{"compound": "MoPd3", "space_group": "I4/mmm", "method": "DFT (PBEsol)", "remark": "without LO-TO splitting", "maximum zone-center phonon frequency (no LO-TO splitting) [1/cm]": 226}
{"compound": "GaAlNAs", "space_group": "P-4m2", "system": "on the lattice of GaAlNP", "method": "PET-OMat-S (machine-learned potential)", "remark": "without LO-TO splitting", "maximum zone-center phonon frequency (no LO-TO splitting) [1/cm]": 569}
{"compound": "AgCu2Br4", "space_group": "I-4", "method": "PET-OMat-S (machine-learned potential)", "remark": "without LO-TO splitting", "maximum zone-center phonon frequency (no LO-TO splitting) [1/cm]": 174}
{"compound": "CaSb2SnO6", "space_group": "R3", "system": "shear strain of +1.5% between the [1-100] and [0001] directions", "method": "DFT (r2SCAN)", "remark": "without LO-TO splitting", "maximum zone-center phonon frequency (no LO-TO splitting) [1/cm]": 718}
{"compound": "SrIrNi", "space_group": "Imma", "method": "DFT (r2SCAN)", "remark": "without LO-TO splitting", "maximum zone-center phonon frequency (no LO-TO splitting) [1/cm]": 193}
{"compound": "Zr2CrAu", "space_group": "Fm-3m", "system": "on the lattice of Zr2MoAu", "method": "DFT (PBEsol)", "remark": "without LO-TO splitting", "maximum zone-center phonon frequency (no LO-TO splitting) [1/cm]": 181}
{"compound": "BeAl2Te3Se", "space_group": "P1", "method": "DFT (PBEsol)", "remark": "without LO-TO splitting", "maximum zone-center phonon frequency (no LO-TO splitting) [1/cm]": 472}
{"compound": "ZrCdAg2", "space_group": "I-4m2", "method": "PET-OMAD-S (machine-learned potential)", "remark": "without LO-TO splitting", "maximum zone-center phonon frequency (no LO-TO splitting) [1/cm]": 183}
{"compound": "famatinite (Cu3SbS4)", "system": "biaxial ε∥ = +1.6%, (100) plane", "method": "DFT (r2SCAN)", "remark": "without LO-TO splitting", "maximum zone-center phonon frequency (no LO-TO splitting) [1/cm]": 310, "measured": "Cu3SbS4 (I-42m): highest zone-centre phonon 340 cm⁻¹ (nanostructure, micro-Raman)"}
{"compound": "Sr2GaO4", "space_group": "I4/mmm", "system": "keeping the Sr2AlO4 lattice", "method": "hybrid DFT (HSE06)", "remark": "without LO-TO splitting", "maximum zone-center phonon frequency (no LO-TO splitting) [1/cm]": 682}
{"compound": "SrPt3Sn2", "space_group": "P6/mmm", "method": "HSEsol+SOC", "remark": "without LO-TO splitting", "maximum zone-center phonon frequency (no LO-TO splitting) [1/cm]": 211}
{"compound": "Be2ZnCdSe4", "space_group": "Pm", "method": "DFT (PBEsol)", "remark": "without LO-TO splitting", "maximum zone-center phonon frequency (no LO-TO splitting) [1/cm]": 530}
{"compound": "Ru3CuSi2", "space_group": "P4/mmm", "method": "PET-MAD-S 1.6 (machine-learned potential)", "remark": "without LO-TO splitting", "maximum zone-center phonon frequency (no LO-TO splitting) [1/cm]": 372}
{"compound": "BaIrPdO6", "space_group": "P312", "method": "DFT (r2SCAN)", "remark": "without LO-TO splitting", "maximum zone-center phonon frequency (no LO-TO splitting) [1/cm]": 694}
{"compound": "AlB2-type tantalum diboride", "space_group": "P6/mmm", "method": "PET-MAD-S 1.6 (machine-learned potential)", "remark": "without LO-TO splitting", "maximum zone-center phonon frequency (no LO-TO splitting) [1/cm]": 831}
{"compound": "MgIn2SnAs4", "space_group": "I-42m", "system": "at 2 GPa", "method": "PBE0+SOC", "remark": "without LO-TO splitting", "maximum zone-center phonon frequency (no LO-TO splitting) [1/cm]": 306}
{"compound": "TiGaSi", "space_group": "Cmcm", "system": "biaxial ε∥ = -1.2%, (001) plane", "method": "SevenNet-0 (machine-learned potential)", "remark": "without LO-TO splitting", "maximum zone-center phonon frequency (no LO-TO splitting) [1/cm]": 311}
{"compound": "Al7As5Sb2", "space_group": "R3m", "system": "at p = 1.5 GPa", "method": "hybrid DFT (HSE06)", "remark": "without LO-TO splitting", "maximum zone-center phonon frequency (no LO-TO splitting) [1/cm]": 397}
{"compound": "HfPt4", "space_group": "I4/m", "method": "DFT (r2SCAN)", "remark": "without LO-TO splitting", "maximum zone-center phonon frequency (no LO-TO splitting) [1/cm]": 145}
{"compound": "ordered BeHg2Te0.5Se2.5", "space_group": "Cm", "system": "(001) biaxial strain, ε∥ = -4.5%, ε⊥ = 0", "method": "DFT (PBEsol)", "remark": "without LO-TO splitting", "maximum zone-center phonon frequency (no LO-TO splitting) [1/cm]": 570}
{"compound": "RbLi2TeF", "space_group": "P4/mmm", "method": "DFT (PBEsol)", "remark": "without LO-TO splitting", "maximum zone-center phonon frequency (no LO-TO splitting) [1/cm]": 346}
{"compound": "CrCoPt2", "space_group": "P4/mmm", "method": "hybrid DFT (HSE06)", "remark": "doubtful: the cell isn't fully relaxed; without LO-TO splitting", "maximum zone-center phonon frequency (no LO-TO splitting) [1/cm]": 252}
{"compound": "ordered Si0.25Ge0.75", "space_group": "R3m", "system": "biaxial ε∥ = +3%, (0001) plane", "method": "DFT (PBEsol)", "remark": "without LO-TO splitting", "maximum zone-center phonon frequency (no LO-TO splitting) [1/cm]": 379}
{"compound": "BAl3Sb4", "space_group": "R3m", "method": "MACE-MPA-0 (machine-learned potential)", "remark": "without LO-TO splitting", "maximum zone-center phonon frequency (no LO-TO splitting) [1/cm]": 452}
{"compound": "PdCu4", "space_group": "I4/m", "method": "DFT (PBEsol)", "remark": "without LO-TO splitting", "maximum zone-center phonon frequency (no LO-TO splitting) [1/cm]": 233}
{"compound": "YCuAg", "space_group": "C2/m", "method": "MACE-MPA-0 (machine-learned potential)", "remark": "without LO-TO splitting", "maximum zone-center phonon frequency (no LO-TO splitting) [1/cm]": 199}
{"compound": "SrCo2Sn2", "space_group": "I4/mmm", "method": "DFT (PBEsol)", "remark": "without LO-TO splitting", "maximum zone-center phonon frequency (no LO-TO splitting) [1/cm]": 249}
{"compound": "LaAu2AgAl2", "space_group": "P-3m1", "method": "DFT (PBEsol)", "remark": "without LO-TO splitting", "maximum zone-center phonon frequency (no LO-TO splitting) [1/cm]": 271}
{"compound": "RaP2O6", "space_group": "P-31m", "system": "on the lattice of RaAs2O6", "method": "r²SCAN+D3(BJ)", "remark": "without LO-TO splitting", "maximum zone-center phonon frequency (no LO-TO splitting) [1/cm]": 817}
{"compound": "Ag2CuAsO4", "space_group": "I-4", "method": "MACE-MPA-0 (machine-learned potential)", "remark": "without LO-TO splitting", "maximum zone-center phonon frequency (no LO-TO splitting) [1/cm]": 664}
{"compound": "Sr2AlIn3", "space_group": "Cm", "method": "DFT (PBEsol)", "remark": "without LO-TO splitting", "maximum zone-center phonon frequency (no LO-TO splitting) [1/cm]": 237}
{"compound": "ordered PbZnS0.5TeSe0.5", "space_group": "Pm", "method": "PET-OMAD-S (machine-learned potential)", "remark": "without LO-TO splitting", "maximum zone-center phonon frequency (no LO-TO splitting) [1/cm]": 268}